{"compound": "ordered Mg₀.₅Hg₀.₅SnF₃", "space_group": "C2/c, #15", "method": "HSE06", "theoretical least direct gap [eV]": 3.57}
{"compound": "CsMnN₂", "space_group": "Fd-3m, #227", "method": "r2SCAN+rVV10", "volume [Å³/atom]": 16.2}
{"compound": "RhSb₂ (rhodium diantimonide)", "space_group": "Pa-3, #205", "method": "r2SCAN", "density [g/cm³]": 8.64, "energy above competing phases [meV/atom]": 141, "cohesive energy [eV/atom]": 3.87, "states at Fermi level [per eV per atom]": 0.75, "observed": "RhSb2 (P21/c): density = 8.85 g/cm³"}
{"compound": "HfO₂ (hafnium oxide)", "space_group": "C2/m, #12", "method": "PBEsol", "volume [Å³/atom]": 17.1, "observed": "HfO2 (P21/c): volume = 11.53 Å³/atom (diffraction)"}
{"compound": "Fe₃V₃O₈", "space_group": "R-3m, #166", "method": "r2SCAN", "energy of formation [eV/atom]": -2.14}
{"compound": "chalcopyrite copper iron sulfide", "method": "PBE", "density [g/cm³]": 4.24, "energy above competing phases [meV/atom]": 24, "cohesive energy [eV/atom]": 4.01, "states at Fermi level [per eV per atom]": 0.13, "observed": "density = 4.2 g/cm³ (tetragonal, 298 K)"}
{"compound": "CuCrO4", "space_group": "Cmcm", "method": "r2SCAN+rVV10", "largest atomic moment [μB]": 0.68, "magnetisation [T]": 0.00, "lead of parallel spins over the best other order [meV per magnetic atom]": -6}
{"compound": "Mn2NiGe", "space_group": "P4/mmm", "method": "r2SCAN", "density [g/cm³]": 7.66, "cohesive energy [eV/atom]": 3.97, "states at Fermi level [per eV per atom]": 0.572}
{"compound": "PbSb₂O₆ (lead metaantimonate)", "space_group": "P-31m, #162", "method": "an optimally tuned hybrid (PBE-based)", "tuned share of exact exchange at short range [%]": 24.6, "spread of the Wannier function that it's tuned on [Å²]": 0.93}
{"compound": "MgAu4As2", "space_group": "R-3m", "method": "r2SCAN", "density [g/cm³]": 8.94, "energy above competing phases [meV/atom]": 166, "cohesive energy [eV/atom]": 3.11}
{"compound": "Mn₃FeSnSb", "space_group": "Pmm2, #25", "method": "r2SCAN", "largest atomic moment [μB]": 4.02, "magnetisation [T]": 0.00, "size of the spin polarisation at Fermi level [%]": 0.0, "lead of parallel spins over the best other order [meV per magnetic atom]": -18}
{"compound": "CsCuFe₂S₄", "space_group": "C2, #5", "method": "r2SCAN", "volume [Å³/atom]": 26.3}
{"compound": "PdBiSb", "space_group": "P2₁3, #198", "method": "r2SCAN", "volume [Å³/atom]": 24.5}
{"compound": "BaPd4PtAs3", "space_group": "Cmcm", "method": "r2SCAN", "net moment [μB/atom]": 0.00}
{"compound": "LiDyO₂", "space_group": "P2₁/c, #14", "method": "HSE06", "volume [Å³/atom]": 12.9, "observed": "volume = 13.18 Å³/atom (diffraction)"}
{"compound": "Zr3Te2S4", "space_group": "P3m1", "method": "r2SCAN+rVV10", "volume [Å³/atom]": 25.5}